Crystal & Symmetry & Case & Theory & Mean atomic volume [Å3/atom] & lab value \\
\hline
W3SSe5 & P3m1 & - & rVV10 & 20.9 & - \\
PbTe & No. 194 & - & DFT (PBEsol) & 33.9 & PbTe (Fm-3m): volume 33.73 Å³/atom (diffraction) \\
RhAgRb2H6 & No. 164 & -3% biaxial strain parallel to (0001) & r2SCAN+D3(BJ)-ATM & 15.0 & - \\
Bi4Pb2ZnHg & No. 82 & - & vdW-DF3-opt2 & 38.1 & - \\
ordered Sc0.5Al0.5N & No. 160 & at 8 GPa & PET-OMat-S (machine-learned potential) & 12.1 & - \\
Ga2In2N3As & No. 156 & - & r2SCAN meta-GGA & 16.1 & - \\
Na2K2SeTe & No. 99 & - & LAK & 31.8 & - \\
ZnCd4S3Te2 & No. 160 & - & HISS+SOC & 27.5 & - \\
orthorhombic SnCd2O4 & - & - & HSE06 hybrid DFT & 12.7 & volume 12.51 Å³/atom (diffraction) \\
Cs2TiF6 & P-3m1 & - & r2SCAN+SOC & 18.5 & volume 18.59 Å³/atom (295 K, diffraction) \\
Mg2Cd3S4Se & Imm2 & - & WC & 24.8 & - \\
Pd3CuAg2 & P-3m1 & - & EAM (force field) & 15.3 & - \\